FeF$_{3}$ (No. 139) by r2SCAN+U => maximum local moment m$_{max}$ 4.08 Bohr magnetons, saturation magnetization 0.00 T, lowest energy among non-FM spin configurations, referenced to FM -153 meV per magnetic atom; vs experiment: FeF3 (R-3c): saturation magnetisation 0.00402 T (300 K, weak ferromagnetic moment); FeF3 (pyrochlore, Fd-3m): ordered moment 3.32 μB (for Fe, neutron diffraction)
half-Heusler LaAuPb by r2SCAN => occupied Au d-band width (central 80% of states) 0.88 eV
CaZrGeO5 (P-1) by r2SCAN => average volume per atom 13 Å³ per atom
Tl2HfI6 (Fm-3m) by PBE => magnetic moment per atom 0.0 Bohr magnetons per atom
LiFeO(AsO$_{4}$) (No. 2) by r2SCAN+U => maximum local moment m$_{max}$ 3.40 Bohr magnetons, saturation magnetization 0.00 T, lowest energy among non-FM spin configurations, referenced to FM -8 meV per magnetic atom
orthorhombic RbLi₃BeO₃ (Cmcm) by PBE => magnetic moment per atom 0.0 Bohr magnetons per atom
PtBr$_{2}$ (No. 12) by HSE06 => calculated smallest valence-to-conduction band separation at the same k-point 2.44 eV
LiOH (P1) by r2SCAN+rVV10 => average volume per atom 8 Å³ per atom; vs experiment: LiOH (P4/nmm): volume 9.08 Å³/atom (diffraction)
BaLaCuS$_{3}$ (No. 62) by r2SCAN => E$_{f}$ -2.0 eV per atom
HfFe$_{6}$Ge$_{6}$ (No. 191) by r2SCAN => magnetic moment per atom 0.0 Bohr magnetons per atom
Li2BaO(O2) (P4/mmm) by r2SCAN => E$_{f}$ -1.9 eV per atom
LiFeSe$_{2}$ (No. 160) by r2SCAN+rVV10 => maximum local moment m$_{max}$ 3.49 Bohr magnetons, saturation magnetization 0.00 T, lowest energy among non-FM spin configurations, referenced to FM -256.7 meV per magnetic atom